Compound; Symmetry; Case; experimental value; Method; V/N [Å^3/atom]
Sc2Pt2Ge3; Cmcm; -; -; r2SCAN; 18
PbCdSnTe3; #156; +1.2% biaxial strain in the (0001) plane; -; r2SCAN; 32
CSi7; #115; -; -; PBEsol; 17
Ba3In2O6; #139; -0.75% uniaxial strain along [100]; unstrained Ba3In2O6 (I4/mmm): volume 17.29 Å³/atom (diffraction); PET-OMAD-S (machine-learned potential); 17
antiperovskite Ba3SnO; #221; -; volume 32.34 Å³/atom (diffraction); rMS-RPBEl; 33
BaMgAu2Zn; #22; I-4m2 order; -; PBEsol; 23
LiNbO2; P63/mmc; -3% uniaxial strain along [1-100]; unstrained LiNbO2 (P63/mmc): volume 9.66 Å³/atom (diffraction); r2SCAN; 9
Rb2SiH6; Fm-3m; -2% biaxial strain in the (111) plane; -; r2SCAN; 14
TiHfN2; R-3m; at 6 GPa; -; PBEsol; 10
copper cadmium tin selenide (Cu2CdSnSe4); #42; -; Cu2CdSnSe4 (I-42m): volume 24.26 Å³/atom (diffraction); PBEsol; 24
Nb3SnS5Se3; #156; at 1 GPa; -; rev-vdW-DF2; 21
Al3B3Sb4As2; P3m1; -0.8% biaxial strain in the (0001) plane; -; PBEsol; 21